Formula	Space group	System	Functional	Volume [Å³/atom]	experiment
Th4Ge3Sb	No. 65	-	r²SCAN	29	-
Ba5P2O2	No. 46	-	r²SCAN	31	-
Y2ThIr	Pnma	-	r²SCAN	28	-
ZnFeCrO4 spinel	No. 74	-	r2SCAN+U	11	-
Hf8GeTe7Se32	C2/m	-	LDA	25	-
Tl3Cu3Ta2S8	No. 5	-	r²SCAN	25	-
La3PS2	No. 71	ISPIN = 1	r²SCAN	26	-
YZr2Sn	Cmcm	-	r2SCAN+rVV10	25	-
MgZnTe2	P-4m2	-	r²SCAN	31	-
MgSb4O8	No. 2	-	r²SCAN	14	-
Ga2AlAsSe3	No. 8	-	r²SCAN	25	-
Pb3ZrTi2O9	No. 25	-	r²SCAN	14	-
CrTe7S7O29(SO3)	No. 1	-	r²SCAN	15	-
Fe8N	No. 225	-	r²SCAN	11	-
CsErCdTe3	No. 63	-	r2SCAN+rVV10	36	volume 36.59 Å³/atom (293 K, diffraction)
Ba3CoO5	No. 140	-	HSE06	17	-
YCu4Si2	No. 65	-	r²SCAN	14	-
Sr6Ge5N2	No. 59	-	r²SCAN	25	-
RbPbPS4	No. 19	-	r²SCAN	28	volume 26.44 Å³/atom (153 K, diffraction)
RaSiO3	No. 19	-	r²SCAN	17	-
Zr27TiTe26	P-6m2	-	r²SCAN	24	-
Cu3Co9O16	C222	-	r2SCAN+U	9	-
La3ZnO	No. 74	-	r2SCAN+rVV10	25	-
V3S4	No. 12	-	r2SCAN+rVV10	16	volume 15.62 Å³/atom (diffraction)